First-principles data

- PdF2-type MgF2(001), 4.9 Å slab: HSE06@PBE electron affinity χ 2.05 eV
- trigonal TiSiO4 in P321: PBE0 calculated maximum gap around the Fermi energy 6.127 eV, calculated energy gap between occupied and unoccupied states 6.127 eV
- 1T-SnSSe: PBE+D3(BJ) calculated energy gap 0.75 eV; vs experiment: SnSSe (alloy, P-3m1): band gap = 1.59 eV (nanostructure, diffuse reflectance)
- ZnSiN2 in R3m: GGA-PBE C13 80.72 GPa, C33 340.4 GPa, C44 75.60 GPa
- L10 AgPd: WC+SOC density of states N(E) averaged over approximately E_F ± 0.4 eV 0.559 states/eV per atom
- CrO2, (001) slab, approx. thickness 7 Å, S instead of the outermost O: GGA-PBE density of states N(E) averaged over approximately E_F ± 0.2 eV 0.334 states/eV per atom, spin polarization near the Fermi level 98.30 %, largest local magnetic moment (spin contribution) 2.960 μB
- monoclinic MgCdCl4 in C2/m, freestanding sheet, layer count 1: HSE calculated direct band gap 5.689 eV
- Suzuki-type Na6MnCl8: GGA-PBEsol G_H 13.10 GPa, Hill-averaged Young's modulus 32.88 GPa, C11 45.03 GPa, C12 11.05 GPa, C44 10.99 GPa, largest local magnetic moment (spin contribution) 4.337 μB